Simulation summary

- delafossite LaCuO₂ (space group No. 166): r²SCAN0 volume 18.0 Å³/atom [observed: volume 18.10 Å³/atom (diffraction)]
- GdNi (space group No. 63): optB88-vdW volume 20.2 Å³/atom [observed: volume 20.66 Å³/atom (diffraction)]
- α-Bi₂O₂(SeO₃) (space group No. 39): B3LYP volume 17.4 Å³/atom [observed: volume 15.91 Å³/atom (293 K, diffraction)]
- filled skutterudite CeRu₄Sb₁₂: hybrid DFT (HSE06) volume 23.4 Å³/atom
- lead chlorapatite (Pb₅(PO₄)₃Cl): RPBE unit-cell parameter a 10.432 Å, lattice parameter c 7.522 Å [observed: a = 9.976, c = 7.351 Å (diffraction)]
- CeAl₂ (space group No. 227): revTPSS m_spin(Ce) 0.77 Bohr magnetons [observed: ordered moment 0.63 μB (for Ce, site-averaged ordered moment)]
- ZnAl2O4 spinel (space group Fd-3m): HSEsol calculated direct band gap 6.07 eV
- Bi₂Ge₃O₉ (space group No. 176): RPBE enthalpy of formation -1.38 eV per atom
- ZnTe: revPBE single-crystal elastic constant C33 58.5 GPa, single-crystal elastic constant C44 28.3 GPa, single-crystal elastic constant C66 28.3 GPa [observed: C44 31.2 GPa (300 K)]
- IrGe (space group No. 62): OFR2 volume 15.5 Å³/atom [observed: volume 15.37 Å³/atom (diffraction)]
- LaOBr (space group No. 129): vdW-DF3-opt2 unit-cell parameter a 4.137 Å, lattice parameter c 7.359 Å [observed: a = 4.147, c = 7.376 Å (PbFCl type, X-ray diffraction)]
- D022 VNi₃ (space group No. 139): DFT-PBE m_spin(V) 0.00 Bohr magnetons, m_spin(Ni) 0.00 Bohr magnetons
- calcite-type MnCO₃: r²SCAN+rVV10 single-crystal elastic constant C33 129 GPa, single-crystal elastic constant C44 44.7 GPa, single-crystal elastic constant C66 63.5 GPa [observed: C33 133 GPa (Brillouin scattering), C44 44.5 GPa (Brillouin scattering), C66 66 GPa (Brillouin scattering)]
- clausthalite (PbSe): B3LYP ω_max(Γ) with LO-TO splitting 143 cm-1, ν_LO(Γ) 143 cm-1 [observed: zone-centre LO phonon 133 cm⁻¹ (NaCl type, 300 K)]
- half-Heusler TiPtSn (space group F-43m): DFT-PBEsol volume 19.4 Å³/atom [observed: volume 19.48 Å³/atom (diffraction)]
- erlichmanite (OsS₂): vdW-DF3-opt2 volume 15.0 Å³/atom [observed: volume 14.79 Å³/atom (diffraction)]